r2SCAN run on chalcopyrite ZnGeP2 (space group I-42d) finished: −ΔE_rxn for O2 uptake = 6.27 eV per molecule, gravimetric O2 uptake in the first step = 48.0 %
r2SCAN+rVV10 run on ZrSn (space group #225) finished: formation energy per atom = -0.45 eV atom⁻¹
r2SCAN+rVV10 run on CdGaSbS (space group Pmn21) finished: net magnetic moment μ = 0.00 μB per atom
r2SCAN run on ScCu2As2 (space group #164) (remark: the crystal is unstable) finished: energy released in the reaction with solid sulfur = 1.58 eV per S atom
r2SCAN run on Na2ZnO2 (space group P21/c) finished: formation energy per atom = -1.54 eV atom⁻¹; vs lab value: Na2ZnO2 (phase not stated): formation enthalpy = -188 kcal/mol (298 K)
HSE06 run on HgZnSi2P4 (space group #82) finished: calculated smallest valence-to-conduction band separation at the same k-point = 2.23 eV, crystallographic density D_x = 4.61 g cm⁻³, energy above the convex hull of competing phases = 5 meV/atom
r2SCAN run on SmPaO4 (space group I41/amd), no spin finished: shear elastic modulus = 81.5 GPa, Young's modulus (Y) = 216 GPa
r2SCAN run on Fe3Pt (space group #187) finished: V/N = 13.3 Å³/atom; vs lab value: Fe3Pt (Pm-3m): volume = 12.97 Å³/atom (diffraction)
r2SCAN run on PdCdSb(111) surface (space group #216) finished: E_surf = 0.74 J m⁻²
r2SCAN run on GdMg5Sb4 (space group #164) finished: bulk modulus B_0 = 48 GPa
HSE06 run on chalcopyrite zinc germanium nitride finished: calculated bandgap energy = 2.96 eV; vs lab value: ZnGeN2 (Pna21): band gap = 3.4 eV (photoluminescence)
r2SCAN run on Ta4NbRe3(111) surface (space group #47) finished: E_surf = 3.38 J m⁻²
rev-vdW-DF2 run on GeS2 (space group Ibam) finished: net magnetic moment μ = 0.00 μB per atom
r2SCAN+rVV10 run on K3Cu3P2(0001) surface (space group #166) finished: VBM depth below vacuum = 2.02 eV
r2SCAN run on MnCo2Al4 (space group #139) finished: maximum local magnetic moment = 3.00 Bohr magnetons, μ_0M = 0.17 T, abs((N_↑ − N_↓)/(N_↑ + N_↓)) at E_F = 35 %, energy by which FM order is favored over the best competing order = 10 meV per magnetic atom
the RPA on the spins' coupling run on KO2 (potassium superoxide) (space group #15) (remark: too small to rank the orders) finished: unsigned energy separation between parallel spin alignment and the most energetically favourable other spin arrangement (RPA) = 0.6 meV per magnetic atom
r2SCAN run on LaIn2Br5 (space group #62) finished: formation energy per atom = -1.54 eV atom⁻¹
HSE06 run on PbVF6 (space group #2) finished: calculated bandgap energy = 2.96 eV
r2SCAN run on Sr3As2O6 (space group P-1) finished: V/N = 16.3 Å³/atom
derived from the RPA on the spins' coupling (on r2SCAN+U's orbitals) run on FeTiO3 (iron(II) titanate) (space group #2) (remark: too small to rank the orders) finished: RPA energy of the ferromagnetic state relative to the most stable antiparallel order = 4 meV per magnetic atom
r2SCAN+rVV10 run on Hg2Cd2ZnSe5 (space group C2) finished: shear elastic modulus = 16 GPa, Young's modulus (Y) = 44 GPa
HSE06 run on beta-gallium(III) oxide (space group #12) finished: net magnetic moment μ = 0.00 μB per atom
r2SCAN run on Cs3OCl (space group #221) finished: formation energy per atom = -1.50 eV atom⁻¹
r2SCANh run on ScIn3S6 (space group #141) finished: calculated smallest valence-to-conduction band separation at the same k-point = 1.93 eV, calculated fundamental gap including spin–orbit effects = 1.86 eV, crystallographic density D_x = 4.10 g cm⁻³, energy above the convex hull of competing phases = 22 meV/atom